Calculated properties

With MACE-MPA-0 (machine-learned potential), we obtain for TiB [Pnma] a volume of 10.5 Å³ per atom. When it is measured, the volume is 10.67 Å³/atom (diffraction). Calculations on ZrScAl [P3m1] (2/2 superlattice) with rVV10 yield a DOS near E_F (about ±0.4 eV) of 1.107 states/eV per atom. Calculations on BaCaPt₄Bi₂Sb₂ [P2₁/m] (2/2 superlattice) with DFT-LDA yield a DOS near E_F (about ±0.4 eV) of 0.493 states/eV per atom. Calculations on Au₂MnRhS₄ [P2/c] (2/2 superlattice) with DFT (PBEsol) yield a volume of 17.3 Å³ per atom. Calculations on CaYS2 [P4/mmm] with r2SCAN meta-GGA yield a density ρ of 3.680 g/cm3, a ⟨d_NN⟩ of 2.791 Å, an a-axis lattice constant of 3.951 Å, a c-axis length of 5.582 Å and a mean bond length at the S site for 6-fold coordination of 2.793 Å. Calculations on Ge₂STe [Pm] with LAK (remark: doubtful) yield a real part of the complex refractive index at 589 nm of 4.249. Calculations on VPdPt [Pmmm] (1/1 superlattice) with r2SCAN meta-GGA yield a density ρ of 13.70 g/cm3, a ⟨d_NN⟩ of 2.679 Å, an a-axis lattice constant of 2.719 Å, a cell length b of 3.784 Å, a c-axis length of 8.307 Å and a mean bond length at the Pt site for 12-fold coordination of 2.729 Å. With r2SCAN meta-GGA, we obtain for SnGeSi₆ [I4̄] (3/3 superlattice) an electron band mass of 0.28 m₀. Calculations on LaRhIn₂ [Cmcm] with DFT (PBEsol) yield a volume of 22.5 Å³ per atom. As measured, LaRhIn2 (Cmcm) has a volume of 22.85 Å³/atom (diffraction). With DFT (PBEsol), we obtain for Co₂SiGe [C2/m] (2/2 superlattice) a DOS near E_F (about ±0.4 eV) of 0.653 states/eV per atom. With BEEF-vdW, we obtain for ZrTiIr₆ [R3̄m] (2/2 superlattice) a DOS near E_F (about ±0.4 eV) of 0.754 states/eV per atom. Calculations on SrAsH [R3m] with HSE06 hybrid DFT yield a volume of 22.4 Å³ per atom.